At the LDA level, Ga3Al5N8 (space group P3m1) (P3m1 atomic arrangement with 12% mixed pairs) (remark: doubtful: it includes the strain energy of another functional's geometry) shows an energy of formation of -1.32 eV per atom.

At the MS2 level, InGa4AlN6 (space group P3m1) (-2% uniaxial strain along [0001]) shows a theoretical smallest direct gap of 1.259 eV.

At the r²SCAN level, TiSn2Si3O12 (space group P2) (ε_biax = -1% in the (100) plane) (remark: doubtful) shows a hole mass (harmonic mean over directions) of 5.870 m_e.

At the GGA-PBE level, SnCSi2O8 (space group C2) shows a volume of 12.7 Å³ per atom.

According to r2SCAN+rVV10, ScZnInO4 (space group R3m) has a lowest optical phonon at the zone centre (negative if imaginary) of 82.13 cm⁻¹.

According to r2SCAN+rVV10, In6O (space group R-3m) (remark: doubtful: it includes the strain energy of another functional's geometry) has an energy of formation of -0.22 eV per atom.

At the GGA-PBEsol level, ilmenite-type magnesium metagermanate (1.5 GPa) shows a lattice constant a of 4.950 Å, a lattice constant c of 13.71 Å, a density of 4.964 g/cm³, a mean distance to the nearest neighbour of 1.898 Å, a shortest distance from Ge to its first shell of neighbours of 1.868 Å and a longest distance from Ge to its first shell of neighbours of 1.956 Å. In the lab, MgGeO3 (ilmenite, R-3) at ambient pressure shows a = 4.936, c = 13.76 Å and a density of 4.97 g/cm³.

According to MACE-MPA-0 (machine-learned potential), Fe3Co4Ni2Si3 (space group P-3m1) (ε_biax = -2% in the (0001) plane) has an energy relative to the unstrained cell of 12.77 meV/atom and a mean in-plane stress, positive in tension of -9.456 GPa.

At the r²SCAN level, Co3Pt2Si10 (space group I4/mmm) (on the lattice of Co3Ni2Si10) shows a mean distance to the nearest neighbour of 2.265 Å and a mean distance from the Pt site to its 8 nearest neighbours of 2.398 Å.

According to PBE+U, low-temperature orthorhombic La2NiO4 has a largest spin moment on one atom of 1.720 μB. As measured, it has an ordered moment of 1.7 μB (for Ni, roughly, by neutron diffraction).

At the GGA-PBEsol level, Mn2RhGa (space group P4/mmm) shows a volume of 13.5 Å³ per atom.

At the GGA-PBE level, Nb2S5 (space group P2/m) (4 GPa) shows a density of states within about 0.2 eV of the Fermi level of 0.530 states/eV per atom.

According to GGA-PBEsol, CaCdAsBr (space group P-6m2) has a density of 4.267 g/cm³, a mean distance to the nearest neighbour of 2.759 Å, a lattice constant a of 4.779 Å, a lattice constant c of 6.048 Å and a mean distance from the Br site to its 5 nearest neighbours of 2.865 Å.

At the r²SCAN level, Nb2Se3 (space group P21/m) (uniaxial [100] strain of +2.4%) shows a theoretical band gap of 0.00 eV. As measured, unstrained Nb2Se3 (P21/m) has a band gap of 0 eV (a metal, no gap).

At the SCAN level, PbHgSSe (space group Pmm2) (4.5 GPa) shows a theoretical band gap of 0.00 eV.

At the LDA level, CuAu-ordered GaAlAs2 (space group P-4m2) (uniaxial [001] strain of +2%) shows an energy relative to the unstrained cell of 2.146 meV/atom and a uniaxial stress, positive in tension of 1.617 GPa.